DFT results

HSE06+D3(BJ) run on ZrPt2Se4Te2 in P3m1 finished: formation energy = -0.74 eV per atom
PBEsol0 run on In6AlAs6Sb in R3m, No. 160 finished: calculated bandgap = 0.62 eV
PBEsol run on RhCu3 in Pmmm, No. 47 finished: incompressibility = 193 GPa
r2SCAN run on orthorhombic osmium diboride, (001) plane strained biaxially by +2% finished: average volume per atom = 9.4 Å3/atom [experiment: unstrained OsB2 (Pmmn): volume 9.14 Å³/atom (diffraction)]